Calculations on Nb2NiSn2 (Cmce) with DFT (PBE) yield a formation energy per atom of -0.07 eV/atom. Calculations on cubic Sn2Ga (Fm-3m, No. 225) with DFT (PBE) yield a computed VBM–CBM gap of 0.00 eV. With DFT (r2SCAN), we obtain for tetragonal Sn2CaBaO6 (P4/mmm, No. 123) an average electron effective mass of 0.22 m_e. With DFT (PBE), we obtain for hexagonal NiMnP (P-62m, No. 189) a total magnetic moment per atom of 0.74 Bohr magnetons per atom. Calculations on tetragonal Sn2LaKO6 (P4/mmm, No. 123) with PBEsol+U yield an average electron effective mass of 0.21 m_e. Calculations on trigonal GaY3N4 (P3m1, No. 156) (pressure: 16 GPa) with HSE06@PBE yield a computed minimum direct energy gap of 2.001 eV. Calculations on rhombohedral FeAgAsCl (R3m, No. 160) (using the AgNiAsCl cell parameters) with DFT (PBEsol) yield a total magnetic moment per atom of 0.26 Bohr magnetons per atom. Calculations on monoclinic Zr2Cd2P3Cl3 (C2/m, No. 12) with r2SCAN+D3(BJ) yield an average electron effective mass of 0.87 m_e. Calculations on Fe9Ga2Ge (I4/mmm) with PET-OMat-S (machine-learned potential) yield a second-order elastic constant C44 of 120.6 GPa. With DFT (r2SCAN), we obtain for rhombohedral BiFeO3 (R3c) (remark: doubtful) a mh* (harmonic average over directions) of 1.426 m_e. Calculations on tetragonal P4As (I4/mmm, No. 139) with LAK (remark: doubtful: it includes the strain energy of another functional's geometry) yield a formation energy per atom of 0.65 eV/atom. With DFT (r2SCAN), we obtain for rhombohedral scandium trifluoride (ScF3) (R-3c, No. 167) a computed minimum direct energy gap of 6.995 eV. With DFT (r2SCAN), we obtain for hexagonal tungsten mononitride (WN) (P63/mmc, No. 194) a N(E) within ~0.2 eV of EF of 0.387 states/eV per atom, an average band velocity magnitude at EF of 8.363 10⁵ m/s, a G_VRH of 250.0 GPa, a Hill-averaged Young's modulus of 625.9 GPa, a relative energy E_rel vs. the WC-type polymorph of -80.79 meV atom⁻¹ and a Poisson's ratio (Hill) of 0.252. In experiments on WN (phase not stated), the Young's modulus is 390 GPa (single crystal). With DFT (r2SCAN), we obtain for MgCd5S3Se3 (P3m1) a mh* (harmonic average over directions) of 0.377 m_e. With DFT (LDA), we obtain for orthorhombic titanium monosilicide (TiSi) (Cmmm, No. 65) (relaxed from orthorhombic Amm2) a computed VBM–CBM gap of 0.00 eV. In experiments on TiSi (Pnma), the band gap is 0 eV (metallic, no gap). With rev-vdW-DF2, we obtain for cubic tungsten disulphide (WS2) (Pa-3, No. 205) a transverse sound velocity vt of the polycrystalline aggregate of 2.729 km/s and a Debye temperature ΘD from the average sound velocity of 353.6 K. Measurements on WS2 (2M (monoclinic, 1T' layers), C2/m) find a Debye temperature of 213.4 K (powder, calorimetric, heat capacity). With MS2, we obtain for L10 FeNi a N(E) within ~0.2 eV of EF of 0.626 states/eV per atom, an average band velocity magnitude at EF of 5.100 10⁵ m/s, a degree of spin polarisation around EF of -52.35 % and a highest spin magnetic moment among all atomic sites of 2.805 Bohr magnetons. Experiment gives Fe0.5Ni0.5 (alloy, Fm-3m) an ordered moment of 2.6 μB (for Fe, neutron diffraction and magnetometry). Calculations on monoclinic AlGaBN3 (Cm, No. 8) with DFT (r2SCAN) (remark: doubtful: it includes the strain energy of another functional's geometry) yield a formation energy per atom of -0.68 eV/atom. Calculations on tetragonal Ti2CN (P4/mmm, No. 123) ((001)-plane biaxial strain: +3%) with DFT (PBEsol) yield a density of states at the Fermi level of 0.335 states/eV per atom, an average band velocity magnitude at EF of 5.791 10⁵ m/s, a ΔE vs. the undeformed cell of 32.70 meV atom⁻¹ and an average in-plane stress (tensile positive) of 16.92 GPa. With DFT (PBE), we obtain for tetragonal MoTaN (P4/nmm, No. 129) ([100] axis strained by +1.6%, remaining dimensions unchanged) a mean distance to the closest neighbouring atom of 2.199 Å, a shortest N–X distance (X in the first shell) of 2.185 Å and a distance from nitrogen to the furthest atom in its first coordination sphere of 2.274 Å. Calculations on tetragonal ZrFe2BaO6 (P4/mmm, No. 123) with DFT (r2SCAN) (remark: doubtful) yield a volume of 11.4 Å³/atom. Calculations on orthorhombic CuAuO4 (Amm2, No. 38) (pressure: 4 GPa) with PBE+D3(BJ) yield a c of 9.738 Å and a density ρ of 8.399 g/cm^3. With DFT (LDA), we obtain for monoclinic Ga2Al2P3As (Pm, No. 6) (-0.8% uniaxial strain parallel to [100]) a volume of 20.5 Å³/atom. Calculations on hexagonal VHfN2 (P-6, No. 174) with PET-OMat-S (machine-learned potential) yield a formation energy per atom of -1.24 eV/atom. Calculations on orthorhombic TiCd2O4 (Pbam, No. 55) with DFT (PBE) yield a volume of 12.3 Å³/atom. With DFT (PBEsol), we obtain for MgZnBi4O12 (Pm) a length of lattice vector a of 5.344 Å, a lattice parameter b of 7.854 Å, a c of 5.724 Å, a density ρ of 7.724 g/cm^3, a mean distance to the closest neighbouring atom of 2.085 Å and a β (conventional cell) of 90.17 deg. With PET-OMAD-S (machine-learned potential), we obtain for tetragonal CdSbAlS4 (I-4, No. 82) a volume of 24.6 Å³/atom. With PET-MAD-S 1.6+D3(BJ) (machine-learned potential), we obtain for trigonal Sc2YN3 (P-3m1, No. 164) a lowest zone-center optical phonon frequency (negative if imaginary) of 152.4 cm^-1. Calculations on orthorhombic Ni5Pd4Fe2Mn (Pmm2, No. 25) with WC yield a N(E) within ~0.4 eV of EF of 0.809 states/eV per atom, a degree of spin polarisation around EF of -42.17 % and a highest spin magnetic moment among all atomic sites of 3.329 Bohr magnetons. With r2SCAN+rVV10, we obtain for Ga4S3Te3 (C2/m) a N(E) within ~0.2 eV of EF of 0.219 states/eV per atom. Calculations on hexagonal boron nitride (BN) (P-6m2, No. 187) ([11-20] axis strained by +1%, remaining dimensions unchanged) with GW (G0W0@PBE) yield a computed VBM–CBM gap of 5.75 eV. Measurements on unstrained BN (P-6m2) find an optical gap of 6.04 eV (deep-UV cryogenic micro-photoluminescence of the exciton). Calculations on FeNiSi2O6 (R-3) (-1% biaxial strain in the (0001) plane) with DFT (PBE) yield a N(E) within ~0.2 eV of EF of 0.472 states/eV per atom, a degree of spin polarisation around EF of -100 %, a highest spin magnetic moment among all atomic sites of 3.708 Bohr magnetons, a ΔE vs. the undeformed cell of 2.043 meV atom⁻¹ and an average in-plane stress (tensile positive) of -2.854 GPa.